Computed values

According to PET-OMAD-S (machine-learned potential), InAlTe3 (space group P21/c) (remark: without LO-TO splitting) has a highest phonon wavenumber at q = 0 (without LO–TO splitting) of 331 cm^-1. According to HSE06, a (100) film of BaPt4Si4 (about 13 Å thick (on the ordered crystal's own axes), with Cu for the outermost Pt) has a DOS near EF (about ±0.2 eV) of 0.170 states/eV per atom. At the PBEsol level, Y2VO5 (space group C2/c) shows a maximum local spin moment of 0.696 Bohr magnetons. At the HSE03 level, Hf substituting for Zr (next to 4 Au, 4 In and 4 Zr) in Zr3Au2In (space group P4/mmm) (1 in 12) shows a DOS near EF (about ±0.4 eV) of 0.773 states/eV per atom. According to r2SCAN, an arsenic atom occupying a titanium lattice site (AsTi) in Sn2TiO4 (space group P42/mbc) (substitution level 1/4) (remark: doubtful: the k-mesh, or the interpolation on it, may be too coarse) has a total magnetic moment per cell of 0.500 Bohr magnetons and a maximum local spin moment of 0.260 Bohr magnetons. According to HSE06, a lead atom occupying a bismuth lattice site (PbBi) in Sc2Zr2BiAs (space group I4mm) (substitution level 1/5) has an energy of substitution of 0.50 eV. At the HISS level, a (11-20) slab of Cd3STe2 (space group P3m1) (t_film = 6.6 Å) shows a CBM depth below vacuum of 3.57 eV. According to HISS, a neutral Mn vacancy in MnPt5P (space group P4/mmm) (28-atom cell) has a total magnetic moment per cell of 16.32 Bohr magnetons and a maximum local spin moment of 4.529 Bohr magnetons. According to r2SCAN+SOC, a (110) slab of ScAu2Si (space group Cmcm) (t_film = 11.1 Å) has a DOS near EF (about ±0.2 eV) of 0.484 states/eV per atom. According to SCAN+rVV10, a neutral indium interstitial (In_{i}) in In2Al4P5Sb (space group P3m1) (cell size N_atoms = 36) (remark: doubtful) has a total magnetic moment per cell of 0.333 Bohr magnetons and a maximum local spin moment of 0.014 Bohr magnetons. According to PBEsol, a neutral chlorine interstitial (Cl_{i}) in NaMnCl3 (space group R-3) (cell size N_atoms = 30) has a total magnetic moment per cell of 29 Bohr magnetons and a maximum local spin moment of 4.432 Bohr magnetons. At the LAK level, the neutral cadmium vacancy (VCd) (site 2 of 3) in Pb3Cd3S5Se (space group P1) (cell size N_atoms = 24) shows a theoretical largest eigenvalue gap in the neighborhood of the Fermi level of 1.454 eV and a theoretical occupied-unoccupied gap of 0.067 eV. At the HSE06 level, the (110) surface of B2 ScPt (space group Pm-3m) (13.8 Å film) shows a DOS near EF (about ±0.2 eV) of 0.499 states/eV per atom. According to HSE06, a gold atom occupying a nickel lattice site (AuNi) (site 3 of 3) in NbNi7 (space group P-6m2) (substitution level 1/21) has an energy of substitution of 0.32 eV. At the PBEsol level, Pb substituting for Al in MnAl12 (space group Im-3) (1 in 24) shows a DOS near EF (about ±0.4 eV) of 0.327 states/eV per atom. At the r2SCAN+rVV10 level, a neutral zinc-on-arsenic antisite defect (ZnAs) (next to 1 Hf, 2 La and 3 Zn) in LaZnHfAs3 (space group P21/m) (24-atom cell, μi = μi(pure element)) shows a formation energy of 2.53 eV. According to PBEsol, super-Cmcm InSb has a volume of 27.0 Å³/atom. In the lab, InSb (F-43m) shows a volume of 34.12 Å³/atom (diffraction). According to PET-OMat-S (machine-learned potential), Sc2Ni2Se7 (space group Fd-3m) has a formation enthalpy of -0.80 eV/atom. According to rVV10, a two-dimensional structure of CuZnBi (space group Cmcm) (layer number N = 1) has a formation enthalpy of 0.10 eV/atom. According to r2SCAN, a magnesium atom occupying a nickel lattice site (MgNi) in FeNi2O4 (space group Fd-3m) (25% Mg substitution) (remark: doubtful: two programs disagree under PBEsol) has a DOS near EF (about ±0.4 eV) of 0.350 states/eV per atom, a total magnetic moment per cell of 14 Bohr magnetons and a maximum local spin moment of 3.960 Bohr magnetons. According to r2SCAN, a (11-20) slab of Rb2YScS4 (space group P-3m1) (t_film = 3.9 Å) has a CBM depth below vacuum of 2.14 eV. At the HSE06 level, the neutral magnesium vacancy (VMg) in MgTaRh2 (space group I4/mmm) (cell size N_atoms = 32) shows a DOS near EF (about ±0.4 eV) of 0.286 states/eV per atom. According to MEAM (force field), Fe4Pt5 (space group I4/mmm) has a B0 of 232 GPa. At the BEEF-vdW level, LuCu2O4 (space group I41/a) shows a DOS near EF (about ±0.4 eV) of 0.363 states/eV per atom, a spin polarisation near the Fermi level of 37.84 % and a maximum local spin moment of 0.254 Bohr magnetons.